Simulation summary

crystal & symmetry & case & theory & computed smallest direct gap [eV] & measured \\
\hline
ordered ZnS0.75Se0.25 & P3m1 & (11-20) facet, film 5.7 angstroms in thickness & r2SCAN meta-GGA & 3.144 & - \\
GeSi2N4 & P21/m & (010) surface, 7.5 Å film & HSE06@PBE & 2.108 & - \\
β-InGaO3 & - & (100) facet, film 12.7 angstroms in thickness & HSE06@PBE & 3.405 & bulk InGaO3 (β-Ga2O3 type, C2/m): band gap = 3.3 eV (approximate) \\
LaCuOTe & P4/nmm & (100) surface, 8.3 Å film & GGA-PBEsol & 1.255 & bulk LaCuOTe (P4/nmm): band gap = 2.4 eV (powder, optical measurement) \\
SiO2 & - & film, in (001) orientation,, thickness ≈ 7 Å, S substituted for the outermost O & HSE06@PBE & 4.163 & - \\
Hg2P3Cl & C2/c & - & PBE+D3(BJ) & 1.676 & - \\
Fe2SbAsS2 & Pc & - & GGA-PBE & 0.752 & - \\
Bi2Sb4Te9 & C2/m & freestanding sheet, 1 layer thick & PBE+D3(BJ) & 1.048 & - \\
CdBrI & P3m1 & freestanding sheet, 1 layer thick & PBE+D3(BJ) & 2.557 & - \\
CdCl2-type CdBr2 & R-3m & freestanding sheet, N = 3 layers & PBE+D3(BJ) & 2.967 & bulk CdBr2 (R-3m): optical gap = 4.96 eV (lowest exciton absorption band) \\
NbNO & I41md & (100) surface, 5.9 Å film & HSE06@PBE & 2.672 & NbNO (P21/c): band gap = 2.3 eV (film, 40 nm, (100) face, absorption edge from transmittance and reflectance) \\
ordered Mg0.5Zn0.5O & Pmmn & - & revPBE+D3(BJ) & 2.922 & Mg0.5Zn0.5O (alloy, P63mc): band gap = 4.5 eV (film) \\
HfSnO4 & P21/m & - & revTPSS & 2.773 & - \\
wurtzite MgTe & - & - & DFT-LDA & 2.427 & band gap = 3.49 eV (β, wurtzite, direct) \\
SnO2 & - & film, in (100) orientation,, thickness ≈ 12 Å, S substituted for the outermost O & HSE06 hybrid DFT & 0.685 & - \\
GaAlO3 & R-3 & (0001) facet, film 8.8 angstroms in thickness & HSE06@PBE & 5.520 & GaAlO3 (alloy, R-3c): band gap = 6.45 eV (film, XPS energy-loss onset) \\
ordered Hf0.5Ti0.5O2 & P-421m & (100) facet, film 9.5 angstroms in thickness & HSE06 hybrid DFT & 4.618 & - \\
chalcopyrite LiGaSe2 & - & (110) facet, film 4.2 angstroms in thickness & HSE06@PBE & 3.646 & bulk LiGaSe2 (I-42d): band gap = 3.4 eV (powder, optical band gap) \\
YPaO4 & I41/amd & - & r²SCAN0 & 5.765 & - \\
orthorhombic perovskite NaMgF3 & - & (001) facet, film 5.3 angstroms in thickness & PBEsol+D3(BJ) & 5.724 & - \\
GeZrO4 & Cmmm & (010) facet, film 10.0 angstroms in thickness & HSE06@PBE & 2.680 & - \\
jervisite (NaScSi2O6) & - & (001) facet, film 7.7 angstroms in thickness & GGA-PBEsol & 1.924 & - \\
beta-Si3N4 & P63/m & - & PBE0@PBE & 6.666 & Si3N4 (c (cubic), Fd-3m): band gap = 4.8 eV \\
corundum-type Ga2O3 & - & (0001) facet, film 9.1 angstroms in thickness & HSE06@PBE & 4.348 & bulk Ga2O3 (α (corundum), R-3c): smallest direct gap = 5.3 eV \\